DFT results

crystal & space group & case & measured & functional & remark & average volume per atom [Å³/atom] \\
\hline
4H-SiC & P6$_3$mc & -1.2% isotropic strain within the (0001) plane & unstrained SiC (R3m): volume 10.33 Å³/atom (diffraction) & DFT-PBE & - & 10 \\
B2 YZn & Pm-3m & - & volume 22.56 Å³/atom (diffraction) & DFT-PBE & - & 23 \\
ordered InAs$_{0.5}$Sb$_{0.5}$ & P-4m2 & - & - & PET-OMAD-S+D3(BJ) (machine-learned potential) & - & 30 \\
V$_2$B$_3$ & Cmcm & - & volume 8.41 Å³/atom (diffraction) & DFT-r2SCAN & - & 8 \\
Fe$_2$Pt$_3$Ni$_3$ & P4mm & -1.5% isotropic strain within the (001) plane & - & EAM (force field) & - & 12 \\
ordered Ga$_{0.75}$Al$_{0.25}$N & P-43m & - & - & DFT-PBE & - & 11 \\
BiSbTe$_3$ & Immm & - & - & MACE-MPA-0 (machine-learned potential) & - & 33 \\
KCr$_3$O$_8$ & C2/m & -1% [001] uniaxial strain & unstrained KCr3O8 (C2/m): volume 14.85 Å³/atom (diffraction) & CHGNet 0.3.0 (machine-learned potential) & - & 16 \\
TaW$_2$Co$_8$Ni & Pmm2 & - & - & MACE-MPA-0 (machine-learned potential) & - & 12 \\
Co$_2$Cu$_3$Al$_2$ & R3m & - & - & EAM (force field) & - & 13 \\
ordered Sn$_{0.5}$Ge$_{0.5}$S$_{0.25}$Se$_{0.75}$ & Pm & +1.2% [100] uniaxial strain & - & rev-vdW-DF2 & - & 25 \\
CrNiAs & P-62m & -3.6% biaxial strain in the (0001) plane & unstrained CrNiAs (P-62m): volume 13.09 Å³/atom (diffraction) & MACE-MPA-0 (machine-learned potential) & - & 13 \\
Zn2As2O7 & C2/m & - & Zn2As2O7 (C2/c): volume 12.13 Å³/atom (240 K, diffraction) & CHGNet 0.3.0 (machine-learned potential) & - & 12 \\
Cd5ZnSSe5 & Pm & +1.2% uniaxial strain along [010] & - & Stillinger-Weber (force field) & - & 26 \\
Mg$_3$Al$_2$N$_4$ & C2/c & +3% [001] uniaxial strain & - & DFT-PBE & - & 11 \\
AlVO$_4$ & I-4m2 & +0.5% isotropic strain within the (100) plane & - & PW91 & - & 10 \\
Hf$_2$CSi & R-3m & -2% isotropic strain within the (0001) plane & - & SevenNet-0 (machine-learned potential) & - & 15 \\
InGaBAs$_3$ & P3m1 & - & - & SevenNet-l3i5 (machine-learned potential) & - & 22 \\
HfGeO$_4$ & I-4m2 & - & HfGeO4 (I41/a): volume 10.34 Å³/atom (diffraction) & DFT-PBE & - & 13 \\
FeCo$_2$Ni$_4$Au & Pmm2 & -1% isotropic strain within the (100) plane & - & DFT-PBEsol & - & 11 \\
ordered Hf$_{0.2}$Ti$_{0.8}$S$_{0.6}$Se$_{1.4}$ & P3m1 & -1.2% isotropic strain within the (0001) plane & - & r2SCAN+D3(BJ) & - & 21 \\
SiGe$_2$C & P-4m2 & - & - & GFN1-xTB (tight binding) & - & 18 \\
Ti4CdAlC2 & P-6m2 & - & - & DFT-PBE & - & 15 \\
Ga3AlN2As2 & Cmm2 & +1% biaxial strain in the (001) plane & - & MACE-MPA-0 (machine-learned potential) & doubtful: it relaxed to a cell whose proportions differ from the given one's by over 8% & 17 \\
Mn$_4$InFeO$_7$ & P6$_3$/mmc & - & - & PBE+U & - & 13 \\
ordered Mg$_{0.6}$Cd$_{0.4}$O & Immm & +3% isotropic strain within the (001) plane & - & DFT-PBEsol & - & 11 \\
Sr$_3$CdFe$_2$O$_6$ & C2/m & -1.6% isotropic strain within the (100) plane & - & PW91 & - & 14 \\
ScTaInC & P-6m2 & ordered, space group P-6m2, 33% unlike pairs & - & PET-MAD-S 1.6 (machine-learned potential) & - & 17 \\
O3-NaCoO$_2$ & - & +2% [1-100] uniaxial strain & - & WC & - & 9 \\
rhombohedral Bi & R-3m & - & volume 35.39 Å³/atom (diffraction) & PW91 & - & 37 \\
ordered Ga$_{0.25}$Al$_{0.75}$N & Cm & ordered, space group Cm, 46% unlike pairs & - & PET-MAD-S 1.6 (machine-learned potential) & - & 11 \\
zircon-type ScPO$_4$ & - & -1.5% [110] uniaxial strain & unstrained ScPO4 (I41/amd): volume 10.43 Å³/atom (diffraction) & PET-OMat-S (machine-learned potential) & - & 11 \\